DFT results

r2SCAN+D4 run on LiI3 (space group R32) finished: average volume per atom = 57 A^3/atom
r2SCAN+rVV10 run on TlNbTeO5 (space group Cc) finished: average volume per atom = 16 A^3/atom
r2SCAN run on KSrSb2O6 (space group Fm-3m) finished: average volume per atom = 14 A^3/atom
r2SCAN run on ThPtSn (space group P6_3mc) finished: average volume per atom = 24 A^3/atom
HSE06 run on Sr2La2N3H (space group R-3m) finished: average volume per atom = 19 A^3/atom
r2SCAN run on CoS2 (cobalt disulfide) (space group Pa-3) finished: average volume per atom = 14 A^3/atom [experimental value: volume = 14.16 Å³/atom (295 K, diffraction)]
r2SCAN run on SrSnP (space group P4/nmm) finished: average volume per atom = 29 A^3/atom
PBEsol run on Li2Hg3PbBi4 (space group P4/mmm) finished: average volume per atom = 26 A^3/atom
r2SCAN+rVV10 run on Na2HgSnS4 (space group I-4) finished: average volume per atom = 26 A^3/atom
r2SCAN run on CdReCO6 (space group P-1) finished: average volume per atom = 18 A^3/atom
r2SCAN+D4 run on HgIF (space group Pmmn) finished: average volume per atom = 27 A^3/atom
r2SCAN run on Th2AsS (space group R-3m) finished: average volume per atom = 25 A^3/atom